With SevenNet-0 (machine-learned potential), we obtain for Cu15Ni (space group P-6m2, #187) a compression modulus of 142 GPa.

With HSE06, we obtain for ordered Cs2MgSn0.5Si0.5 (space group Amm2, #38) a heat of formation of -0.1 eV atom⁻¹.

With HSE06+D3, we obtain for ZnAl2Se4 (space group R-3m) (+1% biaxial strain in the (0001) plane) a CBM effective mass of 0.18 m_e.

Calculations on Sc4C2SbAs (space group P-6m2) (-0.5% biaxial strain in the (11-20) plane) with r²SCAN yield a relative change in the (11-20) interplanar spacing of 0.535 %.

Calculations on C7H5F2NO (space group P21) with LDA yield a mean atomic volume of 9 Å3/atom. In the lab, C7H5F2NO (P21) shows a volume of 10.34 Å³/atom (123 K, diffraction).

Calculations on Fe2Cu2Sr3O5S2 (space group I4/mmm, #139) (+2% equibiaxial strain in (001), other strain components zero) with PBEsol+DMFT yield a computed band gap of 1.6 eV.

Calculations on Sn2Os5Si (space group I4/mmm, #139) with PBEsol (remark: doubtful: the average over energy may be far from the value at the Fermi level itself, and can even change the other way) yield a density of states within about 0.4 eV of the Fermi energy of 0.709 states/eV per atom.

With r²SCAN, we obtain for 3R-Lu2CCl2 (uniaxially strained by +2% along [1-100]) a computed minimum direct band gap of 1.306 eV.

With LDA, we obtain for In2Cu2NiRhZr2 (space group P-4m2, #115) a density of states within about 0.2 eV of the Fermi energy of 0.644 states/eV per atom.

With r²SCAN, we obtain for Pt2B (space group Pnnm, #58) (at 4 gigapascals) (remark: doubtful) an a-axis length of 4.235 angstrom.

Calculations on C4H6Cl10Ge4 (space group P-1, #2) (uniaxially strained by +1% along [010]) with r²SCAN+D3(BJ) yield a computed minimum direct band gap of 4.430 eV.

Calculations on osmium(IV) chloride (space group Cmmm, #65) ((001) in-plane biaxial strain of +1%) with rev-vdW-DF2 yield a magnetic moment of 0.0 μB per atom.

Calculations on ordered Mg0.5Zn1.5La (space group P4/mmm, #123) with r²SCAN yield a computed band gap of 0.0 eV.

With HSEsol, we obtain for IrRbCs2O6 (space group Fm-3m, #225) a computed minimum direct band gap of 1.402 eV.

Calculations on beta-magnesium pyrovanadate ((001) in-plane biaxial strain of +3%) with M06-SX yield a computed band gap of 5.0 eV.

With optB86b-vdW, we obtain for dinickel silicide (space group Fm-3m, #225) (in the Pd2Si lattice) a lowest zone-centre optic mode frequency (negative when imaginary) of 137.8 cm-1.

With r²SCAN+D3(BJ), we obtain for ordered Hf0.5Zr0.5VSe4 (space group P2/m, #10) (remark: doubtful: it includes the strain energy of another functional's geometry) a heat of formation of -1.1 eV atom⁻¹.

With r²SCAN+D3(BJ), we obtain for SnInO3 (space group P-31m, #162) a heat of formation of -1.6 eV atom⁻¹.

With PBEsol, we obtain for AlRuNbMg (space group F-43m, #216) an a-axis length of 6.253 angstrom, a theoretical density of 6.664 g/cm³ and a mean nearest-neighbour distance of 2.708 angstrom.

With TPSS, we obtain for MoSn3S7Te (space group P3m1) (remark: doubtful: it includes the strain energy of another functional's geometry) a heat of formation of -0.3 eV atom⁻¹.

Calculations on simple cubic elemental bismuth (space group Pm-3m, #221) with r²SCAN yield a computed band gap of 0.0 eV. Experimentally, Bi (phase not stated) has a band gap of 0.8 eV (monolayer, planar honeycomb bonded to SiC(0001), topologically nontrivial gap).

With r²SCAN, we obtain for arsenious oxide (space group P63mc, #186) (at 12 gigapascals) a computed band gap of 1.6 eV. In the lab, As2O3 (phase not stated) at ambient pressure shows a band gap of 4.0 eV (approximate value).

Calculations on Bi3Ca7O2 (space group I4/mmm, #139) with PBEsol yield a compression modulus of 44 GPa.

With GW (G0W0@HSE06), we obtain for Ga2Mg3P4 (space group C2/c, #15) (at 6 gigapascals) a computed minimum direct band gap of 1.825 eV.

With v2-sregTM, we obtain for Ga2CuPd4Mn (space group P4/mmm, #123) (at 3 gigapascals) a density of states within about 0.4 eV of the Fermi energy of 0.388 states/eV per atom and a largest local spin magnetic moment μ_spin of 3.782 μ_B.

Calculations on PdK2F3Cl (space group Amm2, #38) with WC yield a θ_D from elastic constants of 231.4 K.

Calculations on Al4BP5 (space group I-4m2, #119) with B3LYP yield a computed band gap of 2.4 eV.

With HSE12s, we obtain for Ir3Co (space group I4/mmm) (-1% uniaxial strain along [001]) a computed band gap of 0.0 eV.

Calculations on PbBePSb (space group Cc, #9) with SCAN yield a density of states within about 0.2 eV of the Fermi energy of 0.089 states/eV per atom.

Calculations on YbRbS2 (space group P63/mmc, #194) with PBEsol yield a CBM effective mass of 0.50 m_e.

Calculations on MgLa3O (space group Pm-3m) with PBEsol yield a mean atomic volume of 26 Å3/atom.

Calculations on AlZnNi4Zr2 (space group P-3m1, #164) with HSE06 yield a mean atomic volume of 14 Å3/atom.